Computed values

rhombohedral InAl2P3 (indium aluminum phosphide) [R3]
functional: PBE
average volume per atom: 22.5 Å³ per atom

rhombohedral Zr3Si3N8 [R3]
functional: MACE-MPA-0 (machine-learned potential)
average volume per atom: 11.9 Å³ per atom

monoclinic ordered Sn0.25Si0.25Ge0.5 [Cm], under biaxial strain of -3% in the (100) plane
functional: PBEsol
average volume per atom: 23.8 Å³ per atom

half-Heusler NiMnSb [F-43m], -1.2% uniaxial strain along [001]
functional: CHGNet 0.3.0 (machine-learned potential)
average volume per atom: 17.3 Å³ per atom
observed: unstrained NiMnSb (F-43m): volume 17.29 Å³/atom (diffraction)

orthorhombic InGa2N3 (indium gallium nitride) [Imm2], at 1 GPa
functional: PET-MAD-S 1.6 (machine-learned potential)
average volume per atom: 12.6 Å³ per atom

Cs2In2Br3F3 [R3m]
functional: PET-OMat-S (machine-learned potential)
average volume per atom: 30.3 Å³ per atom

cubic GaTe (gallium monotelluride) [F-43m]
functional: rev-vdW-DF2
average volume per atom: 35.5 Å³ per atom
observed: GaTe (C2/m): volume 29.94 Å³/atom (diffraction)

hexagonal NbN (niobium(III) nitride) [P6_3mc]
functional: CHGNet 0.3.0 (machine-learned potential)
remark: doubtful: it relaxed to a cell whose proportions differ from the given one's by over 8%
average volume per atom: 13.3 Å³ per atom
observed: NbN (Fm-3m): volume 10.57 Å³/atom (diffraction)

hexagonal SnSi2 (tin silicide) [P6/mmm]
functional: r²SCAN+D3(BJ)
average volume per atom: 19.6 Å³ per atom

SrAl2PbO6 [P4/mmm]
functional: PBEsol
average volume per atom: 10.7 Å³ per atom

rhombohedral ordered ZnS0.6Se0.4 [R3m]
functional: PBEsol
average volume per atom: 20.5 Å³ per atom

monoclinic ordered In1.5Al0.5NAs [C2]
functional: PBEsol
average volume per atom: 19.3 Å³ per atom

Nb6Fe7 mu phase, under biaxial strain of +2% in the (0001) plane
functional: PBE
average volume per atom: 14.3 Å³ per atom

Ta2O5 [Pmm2], -0.5% uniaxial strain along [001]
functional: PET-OMat-S (machine-learned potential)
average volume per atom: 12.8 Å³ per atom
observed: unstrained Ta2O5 (Pmmm): volume 12.73 Å³/atom (diffraction)

monoclinic ordered Mg0.25Cd0.25Zn0.5Se [Pm]
functional: RPBE+D3
average volume per atom: 25.2 Å³ per atom

tetragonal LuNi2B2C (lutetium nickel borocarbide) [I4/mmm]
functional: RPBE
average volume per atom: 10.9 Å³ per atom

rhombohedral TiSi4C5 [R3m], under biaxial strain of +1.2% in the (11-20) plane
functional: PBE
average volume per atom: 11.2 Å³ per atom

Pd2NiB3 [Cmcm]
functional: PBEsol
average volume per atom: 9.4 Å³ per atom

orthorhombic OsSnTe (osmium tin telluride) [Pmn2_1]
functional: PBE
average volume per atom: 22.3 Å³ per atom

gamma-trisilicon tetranitride [Fd-3m], under biaxial strain of +0.75% in the (001) plane
functional: MACE-MPA-0 (machine-learned potential)
average volume per atom: 8.6 Å³ per atom
observed: unstrained Si3N4 (P63/m): volume 10.39 Å³/atom (150 K, diffraction)

tetragonal ordered Si0.5Sn0.5 [I-4m2], at 1.5 GPa
functional: PBE
average volume per atom: 21.5 Å³ per atom

rhombohedral PbSi6C7 [R3m]
functional: PET-MAD-S 1.6 (machine-learned potential)
average volume per atom: 11.4 Å³ per atom

hexagonal CdTe (cadmium(II) telluride) [P6_422], [0001] axis strained uniaxially by -2%
functional: PET-MAD-S 1.6 (machine-learned potential)
average volume per atom: 31.3 Å³ per atom
observed: unstrained CdTe (F-43m): volume 34.01 Å³/atom (diffraction)

tetragonal FePt4Co3 intermetallic [P-4m2], under biaxial strain of -0.75% in the (001) plane
functional: EAM (force field)
average volume per atom: 12.8 Å³ per atom

orthorhombic Co2PtPd2Ni3 intermetallic [Pmm2]
functional: EAM (force field)
average volume per atom: 12.4 Å³ per atom

W2TiRuO8 [P2/m]
functional: PBEsol
average volume per atom: 10.7 Å³ per atom

SrCaRu2O6 [Imm2]
functional: PBEsol
average volume per atom: 11.6 Å³ per atom

orthorhombic NiAuSn8 intermetallic [C222]
functional: MACE-MPA-0 (machine-learned potential)
average volume per atom: 24.7 Å³ per atom

cubic ErZnPb intermetallic [F-43m]
functional: PBEsol
remark: not the ground state
average volume per atom: 24.5 Å³ per atom

rhombohedral ordered Ga0.8Al0.2P0.4As0.6 [R3m], under biaxial strain of -1.5% in the (0001) plane
functional: PBE+D4
average volume per atom: 21.3 Å³ per atom

cubic AgGa intermetallic [Pm-3m]
functional: vdW-DF-cx
average volume per atom: 17.5 Å³ per atom
observed: volume 15.94 Å³/atom (diffraction)

monoclinic AgIn intermetallic [C2/m], under biaxial strain of -1.2% in the (001) plane
functional: PBEsol
average volume per atom: 19.9 Å³ per atom